Calculations on Cd2SnGeP4 [#82] with HSE06 yield a formation energy of -0.16 eV/atom. Calculations on D022 TaNi3 [#139] with r2SCAN yield a volume of 12.0 Å³/atom. When it is measured, the volume is 12.26 Å³/atom (diffraction). Calculations on NaZn2AlS4 [I-42m] with r2SCAN yield a density of 3.045 g/cm³, a mean distance to the nearest neighbour of 2.329 Å, a lattice constant a of 5.709 Å, a lattice constant c of 10.34 Å and a mean distance from the Zn site to its 4 nearest neighbours of 2.369 Å. Calculations on RbLiBr2 [#129] with PBEsol (remark: doubtful) yield a hole mass (harmonic mean over directions) of 0.783 m_e. With LDA, we obtain for K4AuCl3 [#221] a formation energy of -1.59 eV/atom. With DD-r²SCANH+SOC, we obtain for 2H delafossite YCuO2 (+3.6% shear deformation between [11-20] and [1-100]) a calculated band gap of 4.47 eV. In the lab, unstrained YCuO2 (phase not stated) shows an optical gap of 3.5 eV. Calculations on WMoRu4Cu2 [#38] with HSE06 yield a density of states within about 0.2 eV of the Fermi level of 0.640 states/eV per atom. Calculations on CaHfN2 [R-3m] with HSE06 yield a volume of 13.0 Å³/atom.